How well do first-principles methods describe C8H12O4 (P-1)?

Volume. Calculations give 8.11 Å³/atom with r2SCAN+rVV10. In the lab it is 8.70 Å³/atom (296 K, diffraction) and 9.38 Å³/atom (diffraction).